Simulation summary

Task: estimate the r2SCAN+rVV10 result for U2MnBa3S9 (P-3m1, no. 164).
Answer: largest spin moment within a sphere 4.03 μB

Q: What does r2SCAN+U give for FeTe6O13 (P-1, no. 2)?
A: The largest spin moment within a sphere is 3.48 μB.

Q: What does r2SCAN+U give for V2F7 (C2/c, no. 15)?
A: The largest spin moment within a sphere is 1.52 μB, the mean spin splitting in the top 1 eV of filled states is 0.028 eV, the mean spin splitting in the bottom 1 eV of empty states is 0.018 eV and the best other order less best altermagnet is 0.8 meV per magnetic atom.

Q: What does r2SCAN+rVV10 give for Tl4CeBi3S8 (R-3m)?
A: The largest spin moment within a sphere is 0.97 μB.

Q: What does r²SCAN give for Ir3Rh12Fe (P4/mmm, no. 123)?
A: The largest spin moment within a sphere is 3.39 μB.

Q: What does r2SCAN+U give for VNiO4 (Imma, no. 74)?
A: The largest spin moment within a sphere is 0.99 μB and the best other order less best altermagnet is -2.5 meV per magnetic atom.

Q: What does r2SCAN+U give for MnZnTl2F6 (Fm-3m, no. 225)?
A: The largest spin moment within a sphere is 4.28 μB.

Q: What does r²SCAN give for Al2IrMn (I4/mmm, no. 139)?
A: The largest spin moment within a sphere is 3.33 μB.

Q: What does r2SCAN+U give for CoNa3Cl6 (P-1, no. 2)?
A: The largest spin moment within a sphere is 2.99 μB.

Q: What does r2SCAN+rVV10 give for (O2)RuF5 (Immm)?
A: The largest spin moment within a sphere is 1.63 μB.

Task: estimate the r²SCAN result for Au4VHf (P4/mmm, no. 123).
Answer: largest spin moment within a sphere 2.27 μB

Task: estimate the r2SCAN+U result for PuGaRb2Br6 (P21/c, no. 14).
Answer: largest spin moment within a sphere 4.81 μB and best other order less best altermagnet -0.3 meV per magnetic atom

Task: estimate the r2SCAN+U result for Fe2LaBaO6 (P4/mmm, no. 123).
Answer: largest spin moment within a sphere 3.74 μB

Task: estimate the r²SCAN result for AlB12C2 (Cm, no. 8).
Answer: largest spin moment within a sphere 0.20 μB

Task: estimate the r2SCAN+U result for Ti2Fe5Li5O12 (C2, no. 5).
Answer: largest spin moment within a sphere 3.98 μB

Task: estimate the r²SCAN result for MgRuO4 (Pnc2).
Answer: largest spin moment within a sphere 0.84 μB, mean spin splitting in the top 1 eV of filled states 0.026 eV, mean spin splitting in the bottom 1 eV of empty states 0.031 eV, largest spin polarisation of a current 23 % and best other order less best altermagnet 32 meV per magnetic atom

Task: estimate the r²SCAN result for Pd2GdGe2 (I4/mmm, no. 139).
Answer: largest spin moment within a sphere 7.13 μB

Task: estimate the r²SCAN result for Mn2La2O3Se2 (I4/mmm, no. 139).
Answer: largest spin moment within a sphere 3.92 μB and best other order less best altermagnet -0.3 meV per magnetic atom
Experimentally, Mn2La2O3Se2 (I4/mmm) has an ordered moment of 4.5 μB (tetragonal layered, for Mn, neutron powder diffraction).

Q: What does r2SCAN+rVV10 give for Os2OCl8 (C2/m, no. 12)?
A: The largest spin moment within a sphere is 0.87 μB.

Q: What does r²SCAN give for Ta2FeSi2 (C2/m)?
A: The largest spin moment within a sphere is 0.77 μB.

Task: estimate the r2SCAN+U result for LuCr4Cm3O12 (Pm, no. 6).
Answer: largest spin moment within a sphere 6.35 μB

Q: What does r2SCAN+U+rVV10 give for CrGe2F6 (C2/c, no. 15)?
A: The largest spin moment within a sphere is 3.09 μB.

Q: What does r²SCAN give for MnScGe (P-62m, no. 189)?
A: The largest spin moment within a sphere is 3.55 μB.

Q: What does r²SCAN give for Np3As4 (I-43d, no. 220)?
A: The largest spin moment within a sphere is 3.45 μB, the mean spin splitting in the top 1 eV of filled states is 0.021 eV, the mean spin splitting in the bottom 1 eV of empty states is 0.057 eV and the largest spin polarisation of a current is 20 %.
In experiments on it, the ordered moment is 1.74 μB (Th3P4 type, for Np).

Q: What does r²SCAN give for GaZnMn (Cmcm, no. 63)?
A: The largest spin moment within a sphere is 3.47 μB.

Q: What does r²SCAN give for CoVNb (Amm2, no. 38)?
A: The largest spin moment within a sphere is 1.48 μB and the best other order less best altermagnet is -44 meV per magnetic atom.

Task: estimate the r²SCAN result for HfAgSi2O7 (C2, no. 5).
Answer: largest spin moment within a sphere 0.48 μB

Task: estimate the r2SCAN+U+rVV10 result for Fe2(C2O4)(HPO4)2·4H2O (P21/c, no. 14).
Answer: largest spin moment within a sphere 4.01 μB and best other order less best altermagnet -11 meV per magnetic atom

Task: estimate the r2SCAN+U result for MnPO4·H2O (C2/c).
Answer: largest spin moment within a sphere 3.34 μB and best other order less best altermagnet -4.1 meV per magnetic atom

Task: estimate the r²SCAN result for Ti3NiPt2 (Cmmm).
Answer: largest spin moment within a sphere 0.57 μB

Task: estimate the r²SCAN result for Ta2La5O12 (C2/m, no. 12).
Answer: largest spin moment within a sphere 0.16 μB

Q: What does r2SCAN+U+rVV10 give for PbMgMnBr6 (P-31c)?
A: The largest spin moment within a sphere is 4.55 μB.